First-principles data

[r²SCAN+rVV10] Tl4(CO3)Cl2 (Amm2): computed band gap = 2.28 eV
[r²SCAN+U] Ca3Fe2O5Cl2 (Cmme): computed band gap = 2.61 eV [experiment: Ca3Fe2O5Cl2 (I4/mmm): optical gap 2.08 eV (from a direct-gap Tauc fit, at an unstated temperature, by optical absorption)]
[r2SCAN] La2Rh3Sn5 (Ibam): computed band gap = 0.00 eV
[an optimally tuned hybrid with spin-orbit coupling] ZrICl (C2/m): computed band gap = 0.91 eV
[r²SCAN+U+rVV10] NaMn2O3(OH) (Pc): computed band gap = 1.96 eV
[HSE06] RbSbTe2 (C2/c): computed band gap = 1.58 eV
[HSE06] Na2SiSe3 (C2/m): computed band gap = 2.41 eV
[r²SCAN+rVV10] Ag3Au5Se4 (P-1): computed band gap = 1.19 eV
[DD-r²SCANH with spin-orbit coupling] Rb2Pt3Se4 (Fmmm): computed band gap = 2.05 eV
[GW (G0W0@HSE06)] LaCrO4Cl (C2/m): computed band gap = 4.39 eV
[HSE06] LiHgO (I4/mmm): computed band gap = 1.91 eV
[HSE06] MoO3 (P4/nmm): computed band gap = 0.82 eV [experiment: MoO3 (α, orthorhombic): band gap 3.0 eV (bulk, approximate value)]